First-principles data

DFT-r2SCAN run on K2O (dipotassium oxide) [Fd-3m] finished: magnetic moment = 0.00 μB per atom
DFT-r2SCAN run on Na2GeS3 [Cmc21] finished: theoretical density = 2.38 g cm⁻³, formation energy with respect to competing phases = 24 meV/atom, cohesive energy of the solid = 3.46 eV atom⁻¹ [experiment: Na2GeS3 (monoclinic, P21/c): density 2.6 g/cm³ (calculated from lattice parameters, X-ray)]
r²SCAN+rVV10 run on Sc2WTe5 [C2/m] finished: volume = 28.4 Å³/atom
r²SCAN+U run on Cu4FeAl3O8 (copper iron aluminum oxide) [P-3m1] finished: volume = 10.3 Å³/atom
r²SCAN+rVV10 run on chalcopyrite copper gallium selenide [I-42d] finished: modulus of elasticity in shear = 32 GPa, tensile modulus = 84 GPa
vdW-DF-cx run on SiS2 (silicon disulfide) [P2_1/c] finished: formation energy = -0.67 eV atom⁻¹ [experiment: SiS2 (Ibam): formation enthalpy -250 kJ/mol (298 K, thermochemical tables)]
DFT-r2SCAN run on V-Zn-In compound V6ZnIn [P4/mmm], (111)-oriented surface finished: electron work function = 4.00 eV
PBEsol+DMFT at 600 K with a fixed double counting, paramagnetic run on CaMg8TcC10N20 [P-3m1], double counting: fixed, bands: pbesol, kelvin: 600 finished: PM-state E_gap (DMFT) = 0.0 eV, mass enhancement m*/m from DFT+DMFT = 1.88, Sommerfeld coefficient γ per formula unit from DMFT = 20.0 mJ/(mol K²), largest PM-state long-lived site magnetic moment along one axis calculated with DMFT = 0.60 μB, largest equal-time local moment along one axis in DMFT = 1.45 μB
r²SCAN+U+rVV10 run on Cs2MnCl6 (cesium manganese chloride) [Fm-3m] finished: modulus of elasticity in shear = 8 GPa, tensile modulus = 21 GPa
r²SCAN+rVV10 run on HfGeF8 [Pbcm] finished: formation energy = -3.31 eV atom⁻¹
r²SCAN+rVV10 run on PdGeAs2 [P2_12_12_1] finished: theoretical density = 7.24 g cm⁻³, formation energy with respect to competing phases = 17 meV/atom, cohesive energy of the solid = 3.91 eV atom⁻¹, N(E_F) = 0.06 per eV per atom
r²SCAN+rVV10 run on Bi2MnHfS6 [C2/m] finished: theoretical density = 6.07 g cm⁻³, formation energy with respect to competing phases = 15 meV/atom, cohesive energy of the solid = 4.34 eV atom⁻¹